{"formula": "monoclinic WSnO₅", "sg": "Pm", "case": "+3.6% [100]/[010] shear strain", "xc": "PBE", "remark": "doubtful: the cells may differ in a second way, such as a distortion that only some of them made, so their differences needn't come from the stated change", "calculated E_g^dir [eV]": 1.300}
{"formula": "rhombohedral ordered Mg₀.₅Zn₀.₅O", "sg": "R3̄m", "case": "(0001)-plane biaxial strain: -1.5%", "experiment": "Mg0.5Zn0.5O (alloy, P63mc): band gap = 4.5 eV (film)", "xc": "PBE0@PBE", "calculated E_g^dir [eV]": 5.684}
{"formula": "PbSrZr2O6", "sg": "Cmmm", "xc": "mBJ", "calculated E_g^dir [eV]": 4.013}
{"formula": "tetragonal ordered Hf₀.₅Ti₀.₅O₂", "sg": "P4̄m2", "case": "constrained to the HfZrO₄ lattice", "xc": "PBE", "calculated E_g^dir [eV]": 2.235}
{"formula": "cubic AlB₃As₄", "sg": "P4̄3m", "xc": "GW (G0W0 from PBEsol)", "calculated E_g^dir [eV]": 1.333}
{"formula": "B2NP", "sg": "R3m", "case": "+1.5% biaxial strain in the (0001) plane", "xc": "HSE06@PBE", "calculated E_g^dir [eV]": 2.215}
{"formula": "rhombohedral SnPbLa₂O₆", "sg": "R3̄", "xc": "PBEsol", "calculated E_g^dir [eV]": 2.857}
{"formula": "Mg3Zn2O5", "sg": "R-3m", "xc": "PBE", "calculated E_g^dir [eV]": 2.474}